First-principles data

We ran HISS on Fe5CoPd2Ni2 (P4/mmm) (-1% biaxial strain in the (001) plane) and found that its magnetic moment is 1.98 μB per atom.
When alpha-Fe2O3 (R-3c) (at 2.5 GPa) is calculated with optB88-vdW+SOC (remark: doubtful: the result may owe much to the strain of another method's geometry), the magnetic moment is 0.40 μB per atom. Measurements on Fe2O3 (α (hematite), R-3c) at ambient pressure find a saturation moment per atom of 0.002 μB (in a saturating field, along perpendicular to [111], weak ferromagnetic moment of canted antiferromagnet).
We ran BEEF-vdW on LaCo2Ga (P63/mmc) and found that its magnetic moment is 0.25 μB per atom.
When KNiSbBr2Cl4 (C2, monoclinic) is calculated with GGA-PBEsol, the magnetic moment is 0.22 μB per atom.
We ran HISS on Co5Al7 (Amm2) (remark: doubtful: the run may have ended in a false, metastable or unconverged electronic or spin state) and found that its magnetic moment is 0.51 μB per atom.
We ran BEEF-vdW on MgLa2FeO6 (R-3, rhombohedral) and found that its magnetic moment is 0.20 μB per atom.
When Cu2CrSiSe4 (I-42m, tetragonal) is calculated with DFT-LDA, the magnetic moment is 0.50 μB per atom.
We ran HSE06 hybrid DFT on TaMn2In (P4/mmm, tetragonal) and found that its magnetic moment is 1.38 μB per atom.
When C14H24CoN2O15As4 (C2/c, monoclinic) (fixed C14H24CoN2O15P4 cell) is calculated with r2SCAN+rVV10, the magnetic moment is 0.05 μB per atom.
When MgLa2Co2 (Cmmm) (spins ferromagnetic) is calculated with optB88-vdW, the magnetic moment is 0.26 μB per atom.
When Ba2MgRhO6 (Fm-3m) is calculated with rSCAN (remark: not the ground state), the magnetic moment is 0.30 μB per atom.
When MoNi3Co2 (P-6m2) is calculated with DFT-LDA, the magnetic moment is 0.76 μB per atom.
When Fe3As2O8 (P-1) (+1% biaxial strain in the (001) plane) is calculated with HISS, the magnetic moment is 0.92 μB per atom.
When PuRu (Pm-3m) (+0.8% uniaxial strain along [110]) is calculated with GGA-PBEsol (remark: doubtful), the magnetic moment is 2.15 μB per atom.
When Fe3Pt (Pm-3n, cubic) (++− spin pattern) is calculated with PBEsol+SOC, the magnetic moment is 0.82 μB per atom. As measured, Fe3Pt (Cu3Au (L1_2) type, ordered, Pm-3m) has a saturation moment per atom of 2.2 μB (extrapolated to 0 K, magnetization).
We ran optB88-vdW on Mo3Pt12Al (P4/mmm) and found that its magnetic moment is 0.27 μB per atom.
When MnFe4Pt3Pd4 (Pmmm, orthorhombic) (under +3% shear between [100] and [010]) is calculated with GGA-PBEsol (remark: not the ground state), the magnetic moment is 1.51 μB per atom.
When TaVTi2Se8 (P-1, triclinic) is calculated with r2SCAN+rVV10, the magnetic moment is 0.17 μB per atom.
We ran SOGGA on defect chalcopyrite manganese gallium selenide (+−+− spin arrangement) and found that its magnetic moment is 0.00 μB per atom.
When Mn2Cu2N (P4/mmm, tetragonal) is calculated with MGGAC, the magnetic moment is 1.45 μB per atom.
When Fe2Pd3Ni3 (Pmmm) is calculated with DFT-LDA, the magnetic moment is 1.14 μB per atom.
We ran LDA+SOC on ReCo3 (P63/mmc) and found that its magnetic moment is 0.00 μB per atom.
When Ti2FeCoNi2GaAl (Pmm2, orthorhombic) is calculated with GGA-PBEsol, the magnetic moment is 0.06 μB per atom.
When MnPdP (P-62m, hexagonal) (parallel (FM) spin order) is calculated with HSE06 hybrid DFT, the magnetic moment is 1.34 μB per atom.
We ran DFT-LDA on Fe3Sn (P63/mmc, hexagonal) and found that its magnetic moment is 1.55 μB per atom. In experiments on Fe3Sn (P63/mmc), the saturation moment per atom is 1.7 μB (single crystal, 2 K, SQUID magnetometry).
We ran optB88-vdW on MnPtPd2 (P4/mmm) and found that its magnetic moment is 1.05 μB per atom.
We ran HSE03 on Cs4CrSe4 (I-42m, tetragonal) and found that its magnetic moment is 0.22 μB per atom.
We ran r2SCAN meta-GGA on Ca2IrZnO6 (C2/m) and found that its magnetic moment is 0.30 μB per atom.
When CrMnPt6 (P4/mmm, tetragonal) ((110)-plane biaxial strain: +2%) is calculated with GGA-PBEsol, the magnetic moment is 0.84 μB per atom.
When MoCo2Al (Fm-3m, cubic) (parallel (FM) spin order) is calculated with WC, the magnetic moment is 0.63 μB per atom.
When Co5Pt2PdNi2 (P4/mmm, tetragonal) is calculated with MS-B86bl, the magnetic moment is 1.18 μB per atom.
We ran WC on Co3Pt2 (P-3m1) (+1.5% biaxial strain in the (0001) plane) and found that its magnetic moment is 1.10 μB per atom.